First-principles data

formula	symmetry	system	expt.	functional	remark	result
GeSSe	P3m1, trigonal	-	-	PET-OMat-S+D3(BJ) (machine-learned potential)	-	formation energy from the elements -0.24 eV atom⁻¹
YAlGa₂N₄	Pm, monoclinic	-	-	r²SCAN+D3(BJ)	-	one-third of the trace of the high-frequency dielectric tensor 5.689
ZrRuC	P6̄2m, hexagonal	biaxially strained by +2.4% in the (112̄0) plane	-	PBE	-	mean atomic volume 13.1 A^3/atom
MgCdZn₂O₄	P3m1, trigonal	[112̄0] axis strained uniaxially by +2.25%	-	HSE06	-	calculated band gap E_g 1.86 eV
BaTiO3	Amm2	-	highest zone-centre phonon 532 cm⁻¹ (Raman scattering)	PBEsol	without LO-TO splitting	maximum zone-center phonon frequency (no LO-TO splitting) 513 cm⁻¹
MoRuPt₄Si₆	Pm, monoclinic	-	-	PET-OMat-S (machine-learned potential)	-	frequency of the lowest Γ-point optical mode (negative values denote imaginary frequencies) 44.07 cm⁻¹
InSb	Cmcm, orthorhombic	-	InSb (F-43m): formation enthalpy -31.13 kJ/mol, or -0.1613 eV/atom (298 K)	r2SCAN	-	formation energy from the elements -0.06 eV atom⁻¹
Rh	Fm3̄m, cubic	-	shear modulus 153 GPa, Young's modulus 386 GPa (fcc), C11 413 GPa (fcc, 300 K), C12 194 GPa (fcc, 300 K)	PW91	-	DOS within ~0.2 eV of E_F 1.375 states/eV per atom; mean magnitude of the group velocity on the Fermi surface 5.845 10⁵ m/s; Voigt–Reuss–Hill shear modulus 149.1 GPa; Young's modulus (Voigt–Reuss–Hill average) 374.6 GPa; stiffness matrix element C11 406.5 GPa; stiffness matrix element C12 180.5 GPa
W2V2Se3Te5	P3m1	spins ferromagnetic	-	rev-vdW-DF2	-	magnetization M 0.13 μ_B/atom
Zn4BiVO8	C2/m	-	-	PBE+U	-	length of lattice vector a 10.83 Å; unit cell dimension b 6.127 Å; lattice constant c 6.380 Å; cell angle beta (conventional cell) 126.0 degrees
SnSi₅	P2₁/m, monoclinic	biaxially strained by -1% in the (001) plane	-	PET-MAD-S 1.6 (machine-learned potential)	-	strain energy 2.301 meV atom⁻¹; average in-plane stress (tensile positive) -1.660 GPa
Sr₂TiNbSe₆	P3̄m1, trigonal	-	-	PW91	-	density of states at the Fermi level 0.156 states/eV per atom
Li₂AuCuCd₄	R3m, rhombohedral	lattice fixed to that of Li₂AuAgCd₄	-	PBE	-	calculated band gap E_g 0.00 eV
BAlNAs	Pmc2₁, orthorhombic	-	-	RPBE	-	calculated band gap E_g 0.17 eV
Ti2NbVO8	Immm	-2.4% biaxial strain in the (010) plane	-	PBE	-	magnetization M 0.16 μ_B/atom
MgCo₆Ge₆	P6/mmm, hexagonal	+1% biaxial strain parallel to (101̄0), zero out-of-plane strain	-	PBE	-	DOS within ~0.4 eV of E_F 0.633 states/eV per atom; strain energy 3.359 meV atom⁻¹; average in-plane stress (tensile positive) 3.847 GPa